Simulation summary

Formula  Space group  Case  Method  Remark  Result  lab value
Zr₃VN₂  Amm2  -  MS-PBEl  -  density of electronic states g(E) within roughly 0.2 eV on either side of the Fermi level 0.538 states/eV per atom  -
PbHg3Te4  P-43m  -  PBEsol  without LO-TO splitting  highest-frequency Γ mode without LO–TO splitting 120 cm-1  -
Rb₂NbCl₃F  Immm  -  r²SCAN  -  crystal density 3.635 g/cc; average nearest-neighbor distance ⟨dNN⟩ 2.640 Å; unit-cell parameter a 4.308 Å; b-axis lattice constant 4.945 Å; lattice constant c 16.69 Å  -
NaIF₆  R3̄  -  PBEsol  doubtful: the cell is unstable against strain in DFT  elastic stiffness coefficient c11 11.19 GPa; elastic stiffness coefficient c12 28.66 GPa; elastic stiffness coefficient c13 9.40 GPa; elastic stiffness coefficient c33 21.48 GPa; elastic stiffness coefficient c44 3.04 GPa  -
Hf₂PtS₄Se₂  P3m1  -  rVV10  -  mean atomic volume 22.7 Å³ per atom  -
CrB-type CaSi  Cmcm  -3% uniaxial strain along [100]  SevenNet-0 (machine-learned potential)  -  mean atomic volume 23.4 Å³ per atom  unstrained CaSi (Cmcm): volume 24.22 Å³/atom (diffraction)
BaInAl  I4/mmm  -  r²SCAN  -  frequency of the lowest Γ-point optical mode (negative values denote imaginary frequencies) 48.20 cm-1  -
Sb₂Se₅  Fdd2  -  evGW0@r2SCAN  -  calculated energy band gap 2.10 eV  -
Ca₆SnPbNF  F4̄3m  -  WC  doubtful: the gap is so narrow that the bands may be crossed or inverted  calculated energy band gap 0.14 eV  -
TiAu₄  I4/m  +2.4% biaxial strain in the (110) plane  PBEsol  -  mean atomic volume 16.9 Å³ per atom  -
ordered AuGaTe₁.₅Se₀.₅  C2  -1.2% biaxial strain in the (001) plane  PBEsol  without LO-TO splitting  highest-frequency Γ mode without LO–TO splitting 219 cm-1  -
Hf2GaC  R3m  -  r²SCAN  -  ρ0λ within the basal plane 14.47 10⁻¹⁶ Ω m²; bulk resistivity × MFP, c direction 110.7 10⁻¹⁶ Ω m²; energy relative to the P63/mmc phase 37.21 meV/atom  -
NaBiHf₂O₆  Imm2  -  HSE06  -  calculated energy band gap 4.31 eV  -
Hf2ZrTa3Mn6  Cmmm  -  r2SCAN+rVV10  -  calculated energy band gap 0.00 eV  -
ilmenite-type ZnSiO3  R-3  -0.75% uniaxial strain along [1-100]  rigid-ion Morse (force field)  -  mean atomic volume 9.0 Å³ per atom  unstrained ZnSiO3 (C2/c): volume 11.05 Å³/atom (diffraction)
WTa  Fd-3m  on the lattice of WMo  LDA  doubtful  mean Fermi velocity ⟨vF⟩ 7.948 10⁵ m/s  -
CsSbCl₆  R3̄  +2.4% biaxial strain in the (0001) plane, other dimensions held  PET-OMat-S (machine-learned potential)  -  E(ε) − E(0) 0.822 meV/atom; avg. in-plane stress (+ = tension) 0.166 GPa  -
Ba₂Zn₂AsSbF₂  P4mm  -  PET-MAD-S 1.6 (machine-learned potential)  -  mean atomic volume 22.8 Å³ per atom  -
Ti2Ir  I4/mmm  -  BEEF-vdW  -  mean atomic volume 15.5 Å³ per atom  -
ZrCl₄  I4̄2m  -  HISS  -  calculated energy band gap 6.46 eV  -
HfIrCu  Cmcm  -  PBEsol  -  mean atomic volume 15.8 Å³ per atom  -
Sn4AsI2Br3  C2/m  -  evGW0@PBEsol  -  calculated energy band gap 0.85 eV  -
RuPdInGa  Pmmm  -  HISS  -  density of electronic states g(E) within roughly 0.2 eV on either side of the Fermi level 0.258 states/eV per atom; mean Fermi velocity ⟨vF⟩ 6.675 10⁵ m/s  -
Li₂O  Pnma  -1% uniaxial strain along [010]  AM05  -  calculated energy band gap 5.82 eV  unstrained Li2O (Fm-3m): band gap 8.0 eV (single crystal)
SnSi₄C₃Ge₂  Cm  -  r2SCAN+rVV10  -  mean atomic volume 14.9 Å³ per atom  -
ordered Zn₀.₅Hg₀.₅S₀.₂₅Se₀.₂₅Te₀.₅  Fmm2  -  PET-OMAD-S (machine-learned potential)  -  formation enthalpy -0.33 eV/atom  -
1T-PtSe₂  -  -  LDA  doubtful: it relaxed to a cell whose proportions differ from the given one's by over 8%  mean atomic volume 19.3 Å³ per atom  volume 20.18 Å³/atom (diffraction)
SrBi₂SnO₆  R3  -  PBEsol  -  mean atomic volume 15.5 Å³ per atom  -
PbTa₂O₆  P4/mmm  +2.25% uniaxial strain along [001], other dimensions held  r2SCAN0  -  calculated min. direct gap 4.748 eV  -
SrInClBr₂  P2₁/m  -2.4% biaxial strain in the (001) plane  PBEsol  -  mean atomic volume 31.6 Å³ per atom  -
Al₃Cu₂  I4/mmm  at 4 GPa  HSE06  -  calculated energy band gap 0.00 eV  -
AgPt2Zn  I-4m2  -  PBEsol  -  Debye temperature derived from elastic moduli 232.9 K  -